DFT results

When a two-dimensional crystal of ZrPtS<sub>4</sub> (-1% uniaxial strain in its plane, at right angles to a shortest lattice vector) is calculated with DFT (PBE), the E<sub>vac</sub> − E<sub>VBM</sub> is 6.0 eV.
When ordered Ga<sub>1.5</sub>Al<sub>0.5</sub>O<sub>3</sub> (Cm, No. 8) (-0.75% uniaxial strain along [001]) is calculated with DFT (PBE), the strain energy per atom is 0.446 meV per atom and the uniaxial stress (+ tensile, − compressive) is -1.732 GPa.
We ran PET-MAD-S 1.6 (machine-learned potential) on ordered Si<sub>0.5</sub>Ge<sub>0.5</sub> (R3m, No. 160) (+1.6% biaxial strain in the (0001) plane) (remark: without LO-TO splitting) and found that its highest phonon wavenumber at q = 0 (without LO–TO splitting) is 445 cm-1. As measured, Si0.5Ge0.5 (diamond-type random alloy, Fd-3m) has a highest zone-centre phonon of 490 cm⁻¹ (film, 300 K, Raman scattering).
We ran MACE-MPA-0 (machine-learned potential) on MoRe<sub>6</sub>Co (P-6m2, No. 187) (+1% biaxial strain in the (11-20) plane) and found that its V/N is 15 Å3/atom.